Sn2OF2 (space group No. 12) | HSE06+D3 | atomic volume 18.1 Å³ per atom; vs lab value: volume = 18.87 Å³/atom (diffraction)